1. Fe2CoPt2Ir3 (No. 25): PET-OMat-S (machine-learned potential) bulk modulus 87 GPa
2. Co2CuAl2 (No. 166), -2.4% biaxial strain in the (0001) plane: DFT-PBE (remark: doubtful) magnetic moment 0.5 μB per atom
3. galena (lead monosulfide), +3.6% uniaxial strain along [111]: SCAN E(ε) − E(0) 5.833 meV per atom, uniaxial stress σ (positive in tension) 2.117 GPa
4. Ru2CoPtSi8 (No. 166): DFT-PBEsol calculated VBM–CBM gap 0.0 eV
5. BeAu2 (No. 139): DFT-r2SCAN density of electronic states g(E) within roughly 0.2 eV on either side of the Fermi level 0.234 states/eV per atom, average vF 11.64 10⁵ m/s
6. CuAu-ordered In0.5Ga0.5P (No. 115), -1% biaxial strain in the (001) plane: DFT-PBE E(ε) − E(0) 1.617 meV per atom, avg. in-plane stress (+ = tension) -1.076 GPa
7. ordered Mg0.25Zn0.75O (No. 156), -0.5% biaxial strain in the (0001) plane: DFT (LDA) E(ε) − E(0) 0.384 meV per atom, avg. in-plane stress (+ = tension) -1.062 GPa
8. TaSb2VO10 (Amm2): DFT-PBE (remark: doubtful: it includes the strain energy of another functional's geometry) formation energy from the elements -1.8 eV atom⁻¹
9. Sn3ZnO4 (Pm-3m): PBEsol+D3(BJ) (remark: doubtful: it includes the strain energy of another functional's geometry) formation energy from the elements -0.9 eV atom⁻¹
10. ordered WS1.5Se0.5, two-dimensional crystal: DFT-PBE effective mass of electrons 0.34 mₑ
11. ordered Ge0.5Si0.5O2 (No. 46), at 3 GPa: revTPSS cell volume per atom 16 Å^3/atom
12. ordered Ga0.75Al0.25As (No. 156), at 1 GPa: GFN1-xTB (tight binding) cell volume per atom 23 Å^3/atom
13. ordered In0.5Al0.5P0.25As0.75 (No. 25): SevenNet-l3i5 (machine-learned potential) cell volume per atom 26 Å^3/atom
14. rutile SnO2 (P42/mnm), +3% biaxial strain in the (001) plane: MACE-MPA-0 (machine-learned potential) cell volume per atom 13 Å^3/atom; vs lab value: unstrained SnO2 (P42/mnm): volume = 11.91 Å³/atom (diffraction)
15. TiRuIrAl (No. 99), at 9 GPa: DFT-r2SCAN softest optical mode frequency at q = 0 (negative if unstable) 152.6 cm⁻¹
16. W5MoN6 (No. 187), +1.5% biaxial strain in the (0001) plane, other dimensions held: DFT-PBE average nearest-neighbor distance 2.207 angstrom, shortest Mo–neighbor distance in the first coordination shell 2.267 angstrom, maximum first-shell Mo–neighbour separation r_max 2.267 angstrom
17. ordered AlP0.25Sb0.75 (No. 25), +1% biaxial strain in the (001) plane: DFT-PBEsol maximum first-shell Sb–neighbour separation r_max 2.707 angstrom, lattice strain perpendicular to the (001) planes -1.043 %
18. MoNi (No. 123): DFT-PBE cell volume per atom 13 Å^3/atom
19. iron(III) oxychloride (FeOCl), two-dimensional crystal: AM05 (remark: not the ground state) magnetic moment 1.3 μB per atom
20. NbMoSe3S (No. 156): r2SCAN+rVV10 N(EF) 0.464 states/eV per atom
21. TiSeTe, sheet, +1% uniaxial strain along a shortest lattice vector: DFT-PBE (remark: doubtful) work function Φ 5.0 eV
22. MnCoP (No. 62): LDA (VWN) density of electronic states g(E) within roughly 0.4 eV on either side of the Fermi level 0.631 states/eV per atom, DOS spin polarization near EF -14.98 %, largest local magnetic moment (spin contribution) 2.468 Bohr magnetons
23. TaMo (No. 65): DFT-PBEsol N(EF) 0.653 states/eV per atom, average vF 7.014 10⁵ m/s, polycrystalline shear modulus in the Voigt-Reuss-Hill approximation 86.21 GPa, polycrystalline Young's modulus (Hill) 231.6 GPa, Poisson's ratio (Voigt–Reuss–Hill average) 0.343, polycrystalline P-wave velocity 5.066 km s⁻¹
24. LiGaGe (P63mc), +2% biaxial strain in the (0001) plane: rSCAN cell volume per atom 18 Å^3/atom; vs lab value: unstrained LiGaGe (P63mc): volume = 17.07 Å³/atom (diffraction)
25. MgCu2-type lanthanum dialuminide, at 3 GPa: revPBE density of electronic states g(E) within roughly 0.2 eV on either side of the Fermi level 0.595 states/eV per atom
26. TaNb2P3 (No. 38): DFT-PBE density of electronic states g(E) within roughly 0.2 eV on either side of the Fermi level 0.196 states/eV per atom
27. TbNiSi (No. 62): DFT-PBE cell parameter a 6.906 angstrom, lattice parameter b 4.178 angstrom, c 7.135 angstrom
28. Hf2TiSiO8 (No. 119), +1.2% shear strain between [110] and [001]: DFT-PBEsol reciprocal of the direction-averaged inverse hole effective mass 5.362 mₑ, E(ε) − E(0) 0.305 meV per atom, σ_shear 0.705 GPa
29. ordered W0.25Mo0.75Se2 (No. 25): HSE06@PBE calculated min. direct gap 1.602 eV
30. ordered In0.25Ga0.25Al0.5N (No. 156), -1% biaxial strain in the (11-20) plane: SevenNet-0 (machine-learned potential) E(ε) − E(0) 2.510 meV per atom, avg. in-plane stress (+ = tension) -3.288 GPa
31. Au2HgSiTe4 (No. 121): SevenNet-0 (machine-learned potential) softest optical mode frequency at q = 0 (negative if unstable) 15.44 cm⁻¹
32. CaMn4O8 (No. 166), +0.5% biaxial strain in the (0001) plane: DFT-PBEsol magnetic moment 0.8 μB per atom